DFT results

We ran DFT-PBE on alpha-F3Fe (+1.5% equibiaxial strain in (0001)) and found that its net moment is 0.00 μB/atom.
When LaMn2Ge2 (I4/mmm) (-3% biaxial strain in the (001) plane) is calculated with DFT (LDA), the net moment is 0.66 μB/atom. In the lab, LaMn2Ge2 (I4/mmm) shows a net moment of 0.624 μB/atom (roughly, the net moment of a noncollinear order, at 10 K, by SQUID magnetometry, on a single crystal).